{"formula": "GaIn3Se3S", "sg": "Cm", "case": "external pressure of 6 GPa", "xc": "r2SCAN+D3(BJ)", "volume [Å3/atom]": 24}
{"formula": "InTa7", "sg": "Fm-3m", "xc": "PET-MAD-S 1.6 (machine-learned potential)", "volume [Å3/atom]": 19}
{"formula": "CoLi3O4", "sg": "Cmmm", "xc": "r²SCAN", "remark": "not the ground state", "formation energy [eV per atom]": -1.7}
{"formula": "Ir2LaSiAs", "sg": "I4mm", "xc": "AM05", "D(E) averaged from about 0.2 eV below to about 0.2 eV above E_F [states/eV per atom]": 0.366}
{"formula": "WPdNi4", "sg": "F-43m", "xc": "SevenNet-0 (machine-learned potential)", "formation energy [eV per atom]": -0.1}
{"formula": "AlMoTi2", "sg": "Fm-3m", "xc": "r²SCAN", "bulk modulus B [GPa]": 158}
{"formula": "RhCuAl2", "sg": "P63mc", "xc": "GGA-PBEsol", "volume [Å3/atom]": 14}
{"formula": "CdSiN2", "sg": "I-42d", "case": "ε_biax = -1.2% in the (001) plane", "xc": "PET-MAD-S 1.6+D3(BJ) (machine-learned potential)", "E(ε) − E(0) [meV/atom]": 2.528, "mean in-plane stress (negative in compression) [GPa]": -2.935}
{"formula": "double perovskite HoBa2SbO6", "case": "ε_biax = -1.5% in the (001) plane", "xc": "PBE0-1/3", "remark": "not the ground state", "largest local magnetic moment (spin contribution) [μB]": 3.946}
{"formula": "SnGe2C", "sg": "R3m", "case": "-2% biaxial strain in the (0001) plane", "xc": "PET-OMAD-S (machine-learned potential)", "volume [Å3/atom]": 19}
{"formula": "SnCl3", "sg": "C2/m", "xc": "HSE06+D3", "computed E_g^dir [eV]": 3.958}
{"formula": "Tl2HSI", "sg": "P4mm", "xc": "PET-OMat-S (machine-learned potential)", "lowest zone-center optical phonon frequency (negative if imaginary) [cm⁻¹]": 22.93}
{"formula": "SnGaMg2", "sg": "I4/mmm", "xc": "PET-MAD-S 1.6 (machine-learned potential)", "formation energy [eV per atom]": -0.1}
{"formula": "CsCl-type FeSi", "case": "external pressure of 12 GPa", "lab value": "FeSi (B20 cubic chiral, P213) at ambient pressure: band gap 0.06 eV (single crystal, electrical resistivity)", "xc": "GW (G0W0 from PBEsol)", "computed energy gap [eV]": 0.0}
{"formula": "PtTa", "sg": "Pmma", "case": "uniaxial strain ∥ [001]: +2%", "xc": "r2SCAN+SOC", "volume [Å3/atom]": 16}
{"formula": "Bi2Au2K2RbCs", "sg": "Pm", "xc": "HSEsol", "remark": "doubtful: it includes the strain energy of another functional's geometry", "alloy formation enthalpy from the Pm parent compounds CsK3Au2Bi2 and CsRb3Au2Bi2 [meV/atom]": 5.244}
{"formula": "Rh3CaSiGe", "sg": "P-6m2", "xc": "PET-MAD-S 1.6 (machine-learned potential)", "bulk modulus B [GPa]": 149}
{"formula": "SiGe", "sg": "P3m1", "case": "external pressure of 3 GPa", "xc": "r²SCAN", "volume [Å3/atom]": 21}
{"formula": "Cs3H2F", "sg": "Immm", "xc": "DFT-LDA", "volume [Å3/atom]": 27}
{"formula": "Ni6GeSi2", "sg": "P-6", "xc": "r²SCAN", "mass density [g cm⁻³]": 8.027, "average nearest-neighbour interatomic distance [Å]": 2.327, "lattice constant a [Å]": 6.373, "c-axis lattice parameter [Å]": 2.829, "d_avg (Ni site to first-shell neighbours) [Å]": 2.461}
{"formula": "GaB3N4", "sg": "P-43m", "xc": "PET-OMAD-S (machine-learned potential)", "volume [Å3/atom]": 7}
{"formula": "Sc3PTe2", "sg": "I4/mmm", "xc": "HSE", "remark": "without LO-TO splitting", "top zone-centre optical mode [cm⁻¹]": 418}
{"formula": "AuPd", "sg": "P3m1", "xc": "DFT-LDA", "D(E) averaged from about 0.2 eV below to about 0.2 eV above E_F [states/eV per atom]": 1.017, "mean Fermi speed [10⁵ m/s]": 3.329}
{"formula": "hexagonal close-packed Ti", "case": "ε_biax = +1% in the (10-10) plane", "lab value": "unstrained Ti (P63/mmc): volume 17.66 Å³/atom (diffraction)", "xc": "spline MEAM (force field)", "volume [Å3/atom]": 18}
{"formula": "L12 Rh3Sc", "xc": "HSE", "remark": "without LO-TO splitting", "top zone-centre optical mode [cm⁻¹]": 241}
{"formula": "Al3Ga2N5", "sg": "Imm2", "xc": "GGA-PBEsol", "direction-averaged n(0)": 2.250}
{"formula": "Ir7PdSi4", "sg": "I-42m", "xc": "mBEEF", "formation energy [eV per atom]": -0.5}
{"formula": "Ga2InBAs4", "sg": "Pmm2", "xc": "MACE-MPA-0 (machine-learned potential)", "bulk modulus B [GPa]": 67}
{"formula": "gamma-CuTi", "sg": "P4/nmm", "case": "[100]–[001] shear strain: +3%", "xc": "HISS", "computed energy gap [eV]": 0.0}
{"formula": "CaGeF6", "sg": "R-3m", "xc": "r²SCAN", "effective mass of electrons [m_0]": 0.58}
{"formula": "HfTi3N4", "sg": "Pm-3m", "xc": "r²SCAN", "electron-phonon mass enhancement parameter λ": 0.894, "mean free path of electrons at 300 K [nm]": 3.017}
{"formula": "W2TiTa", "sg": "Fm-3m", "xc": "GGA-PBEsol", "formation energy [eV per atom]": 0.0}